Simulation summary

Calculations on ordered Si0.5Ge0.5 (#11) ((001) plane strained biaxially by +2%, remaining dimensions unchanged) with Tersoff (force field) (remark: without LO-TO splitting) yield a highest phonon wavenumber at q = 0 (without LO–TO splitting) of 492 cm^-1. Experimentally, Si0.5Ge0.5 (diamond-type random alloy, Fd-3m) has a highest zone-centre phonon of 490 cm⁻¹ (film, 300 K, Raman scattering).

Calculations on BaCd2PAs (P4mm) with PET-OMat-S+D3(BJ) (machine-learned potential) (remark: without LO-TO splitting) yield a highest phonon wavenumber at q = 0 (without LO–TO splitting) of 279 cm^-1.